Calculated properties

## NbAsO5 [P4/n, tetragonal]
r²SCAN results
volume: 12.6 Å³/atom

## CsRbBr2F2 [I4mm], at 4 GPa
DFT-LDA results
volume: 23.8 Å³/atom

## ZnAl2Se3Te [P1, triclinic]
PET-OMAD-S (machine-learned potential) results
volume: 25.2 Å³/atom

## Pd4AuIn [C2/m, monoclinic], external pressure of 9 GPa
TM results
volume: 15.1 Å³/atom

## Ag2CdGeSe3Te [Cm, monoclinic], -0.8% biaxial strain parallel to (010)
GGA-PBEsol results
volume: 26.8 Å³/atom

## L10 AuCu [P4/mmm], -0.8% uniaxial strain along [001]
EAM (force field) results
volume: 14.4 Å³/atom
measured: unstrained AuCu (P4/mmm): volume 14.39 Å³/atom (diffraction)

## Ag2O3 [Fdd2, orthorhombic], under uniaxial strain of +3% in the [001] direction
r2SCAN+D4+SOC results
volume: 12.5 Å³/atom
measured: unstrained Ag2O3 (Fdd2): volume 12.36 Å³/atom (diffraction)

## BaRh3B2 [P6/mmm, hexagonal]
GGA-PBEsol results
volume: 13.7 Å³/atom

## Sn2GeSi2 [R-3m, rhombohedral], -1.6% biaxial strain parallel to (0001)
GGA-PBEsol results
volume: 25.3 Å³/atom

## Rb3BAs2 [C2/c, monoclinic], external pressure of 1.5 GPa
GGA-PBEsol results
volume: 31.1 Å³/atom
measured: Rb3BAs2 (C2/c) at ambient pressure: volume 34.62 Å³/atom (diffraction)

## Mg2Pb3S5 [R-3m], +2% uniaxial strain along [1-100]
r²SCAN results
volume: 23.1 Å³/atom

## SrCa5As3At3 [Cm, monoclinic], external pressure of 6 GPa
r²SCAN results
volume: 28.8 Å³/atom

## Fr2Li2Hg2TeSe3 [C2, monoclinic]
r²SCAN results
volume: 31.1 Å³/atom

## Nb5Bi [Cmmm, orthorhombic]
mBEEF results
volume: 18.5 Å³/atom

## MgHg2Zn3Te6 [P3m1, trigonal]
optPBE-vdW results
volume: 33.2 Å³/atom

## coloradoite (HgTe), under uniaxial strain of +2% in the [111] direction
rev-vdW-DF2 results
volume: 37.4 Å³/atom
measured: unstrained HgTe (F-43m): volume 33.85 Å³/atom (diffraction)

## CaSc2Ru [P4/mmm, tetragonal]
PET-OMat-S (machine-learned potential) results
volume: 24.0 Å³/atom

## FrAuS [Cmcm]
r²SCAN results
volume: 39.5 Å³/atom

## BaSrBiTaO6 [Cm]
LC-ωPBE results
volume: 15.2 Å³/atom

## HgZn3STe3 [P3m1], +1.6% biaxial strain in the (10-10) plane
revPBE0 results
volume: 29.3 Å³/atom

## TiMoNiAl [F-43m, cubic]
HSE results
volume: 13.9 Å³/atom

## 2H-SnS2, -0.8% biaxial strain parallel to (10-10)
rVV10 results
volume: 23.3 Å³/atom

## In3GaSbAs3 [Amm2, orthorhombic]
PET-OMat-S (machine-learned potential) results
volume: 29.7 Å³/atom

## Si3C [Imm2, orthorhombic]
HSE results
volume: 14.9 Å³/atom

## Rb2MgH4 [I4/mmm, tetragonal]
SevenNet-0 (machine-learned potential) results
volume: 18.1 Å³/atom

## greenockite (CdS)
GGA-PBEsol results
volume: 24.8 Å³/atom
measured: volume 25.12 Å³/atom (diffraction)

## Sr3CaSe8 [P2, monoclinic], under uniaxial strain of +0.8% in the [001] direction
GGA-PBEsol results
volume: 27.2 Å³/atom

## Li3CeBi2 [P-3m1], -1.5% biaxial strain in the (10-10) plane
r²SCAN results
volume: 23.7 Å³/atom
measured: unstrained Li3CeBi2 (P-3m1): volume 23.63 Å³/atom (200 K, diffraction)

## ScMoN3 [Ama2, orthorhombic], +3% biaxial strain parallel to (100)
HSE results
volume: 13.4 Å³/atom

## TiClI3 [P6_3mc, hexagonal], external pressure of 3 GPa
MACE-MPA-0+D3(BJ) (machine-learned potential) results
volume: 33.8 Å³/atom

## GeSi10C [P3m1, trigonal], -1% biaxial strain parallel to (0001)
GGA-PBEsol results
volume: 18.3 Å³/atom

## rock-salt ZnS [Fm-3m, cubic]
HISS results
volume: 16.2 Å³/atom
measured: ZnS (16-layer polytype, P63mc): volume 19.78 Å³/atom (diffraction)